Simulation summary

We ran rVV10 on YSc2AlN4 (R3m, No. 160) and found that its calculated E_gap is 0.2 eV.
When Sr2CaO3 (P-3m1, No. 164) is calculated with SCAN, the calculated E_gap is 3.8 eV.
When Pb4SSe2Te (P4/mmm, No. 123) is calculated with ωB97X, the calculated E_gap is 4.2 eV.
When Li2PtS2 (Cmc21, No. 36) is calculated with TASK, the calculated E_gap is 1.6 eV.
We ran DFT (PBEsol) on MnPd5 (P-62m, No. 189) (remark: not the ground state) and found that its calculated E_gap is 0.0 eV.
We ran MGGAC on ordered CdS0.8Se0.2 (R3m, No. 160) (under 6 GPa) and found that its calculated E_gap is 2.0 eV.
We ran optB88-vdW on YHS2 (Pmn21, No. 31) and found that its calculated E_gap is 2.2 eV.
We ran HSE06 hybrid DFT on Au3ZnGa2 (P4/mmm, No. 123) and found that its calculated E_gap is 0.0 eV.
When vacancy-ordered double perovskite Rb2SnCl6 (Fm-3m) is calculated with r2SCAN+SOC, the calculated E_gap is 3.0 eV. Experiment gives Rb2SnCl6 (Fm-3m) an optical gap of 4.42 eV (powder, diffuse reflectance).
When Mg5ZnTe6 (P-31m, No. 162) (+1% strain applied along the [0001] axis) is calculated with HISS+SOC, the calculated E_gap is 0.6 eV.
We ran v2-sregTM on Al7N3Sb4 (R3) and found that its calculated E_gap is 0.9 eV.
We ran r2SCAN meta-GGA on Cd3STe2 (Imm2, No. 44) ((001)-plane biaxial strain: -3%) and found that its calculated E_gap is 0.9 eV.
We ran LDA (VWN) on L12 TiCo3 (Pm-3m, No. 221) ((001)-plane biaxial strain: -0.75%) and found that its calculated E_gap is 0.0 eV.
We ran evGW0@r2SCAN on tetragonal LiInO2 and found that its calculated E_gap is 3.7 eV. In experiments on LiInO2 (I41/amd), the optical gap is 4.0 eV (from a Tauc plot, at an unstated temperature, by diffuse reflectance, on a powder).
When Na2Li2Ca4SbAsP2 (Pm, No. 6) is calculated with HSEsol, the calculated E_gap is 1.9 eV.
We ran HSE06 hybrid DFT on PtSe (P42/mmc, No. 131) and found that its calculated E_gap is 0.9 eV.